Calculated properties

* GaAl3AsSb3 (R3m), -3% uniaxial strain along [1-100]: PET-OMat-S+D3(BJ) (machine-learned potential) atomic volume 27.0 Å³/atom
* AlGa3P2Sb2 (Cmm2): r2SCAN+rVV10 atomic volume 24.2 Å³/atom
* ZnCu2Ni (P4/mmm): optB86b-vdW atomic volume 11.7 Å³/atom; vs experiment: volume = 12.01 Å³/atom (diffraction)
* Pd7Ti (Fm-3m): DFT (PBEsol) atomic volume 14.5 Å³/atom
* AuRh2Co (I-4m2): DFT (PBEsol) atomic volume 13.7 Å³/atom
* Au5Sn (R32), at 10 GPa: r2SCAN+rVV10 atomic volume 17.0 Å³/atom; vs experiment: Au5Sn (R32) at ambient pressure: volume = 17.88 Å³/atom (diffraction)
* Sb2O2Se (I4/mmm): PBE0 atomic volume 16.6 Å³/atom
* Gd2BiO2 (I4/mmm), +0.5% uniaxial strain along [001]: BEEF-vdW atomic volume 21.7 Å³/atom
* Al3GaSb4 (P-4m2): DFT (LDA) atomic volume 28.2 Å³/atom
* InAl3Se4 (Pm-3m): DFT (PBEsol) atomic volume 21.1 Å³/atom
* MgZnSiO4 (Cmc21): DFT (r2SCAN) atomic volume 8.8 Å³/atom
* ferroelectric LiNbO3 (R3c): rMS-RPBEl atomic volume 11.0 Å³/atom; vs experiment: volume = 10.63 Å³/atom (293 K, diffraction)
* delafossite YCuO2 (R-3m): DFT (r2SCAN) atomic volume 15.3 Å³/atom
* Cs2HgGeSe4 (I-4): PET-OMAD-S (machine-learned potential) atomic volume 33.4 Å³/atom
* Zn2CuPd (Fm-3m): DFT (r2SCAN) atomic volume 13.3 Å³/atom
* ZnInAsSe (R3m), +1% biaxial strain in the (0001) plane: hybrid DFT (HSE06) atomic volume 26.4 Å³/atom
* Ga2CuAsS2 (I-4m2), +1% [100] uniaxial strain: PET-MAD-S 1.6+D3(BJ) (machine-learned potential) atomic volume 19.8 Å³/atom
* Ti3Si (Pm-3n): DFT (PBEsol) atomic volume 15.1 Å³/atom
* Sn4Te4SSe3 (Cm): DFT (LDA) atomic volume 26.3 Å³/atom
* Hg4S3Te (R3m): DFT (PBEsol) atomic volume 27.5 Å³/atom
* Cd4AuZr (P6/mmm): SCAN+rVV10 atomic volume 19.8 Å³/atom
* Rh3V (Pm-3m), +1.5% [111] uniaxial strain: DFT (PBEsol) atomic volume 13.4 Å³/atom; vs experiment: unstrained Rh3V (Pm-3m): volume = 13.66 Å³/atom (diffraction)
* gallium selenide (GaSe) (C2/m): HSE06+D3(BJ) atomic volume 23.7 Å³/atom; vs experiment: GaSe (P63/mmc): volume = 24.24 Å³/atom (diffraction)
* Al4NSb3 (I-42m), +1.5% [110] uniaxial strain: HSE03+SOC atomic volume 22.9 Å³/atom
* KAlTe2 (I4/mcm): DFT (r2SCAN) atomic volume 32.8 Å³/atom
* RhIrSrSe6 (P312): AM05 atomic volume 23.2 Å³/atom
* Ta2La4Na2S11O (P1): DFT (r2SCAN) atomic volume 22.8 Å³/atom
* Ru2Mg2P (P4/mbm): r2SCAN+SOC atomic volume 15.6 Å³/atom
* Sc4NSe3 (Cmmm): WC atomic volume 17.6 Å³/atom
* Zn2Ni2NbTi (P-3m1), -1% [1-100] uniaxial strain: hybrid DFT (HSE06) atomic volume 13.4 Å³/atom
* ZnCd5S4Se2 (Cm): DFT (r2SCAN) atomic volume 25.4 Å³/atom
* CuPd2Zn (Fm-3m), (110) plane strained biaxially by +1.6%: HSE03 atomic volume 14.1 Å³/atom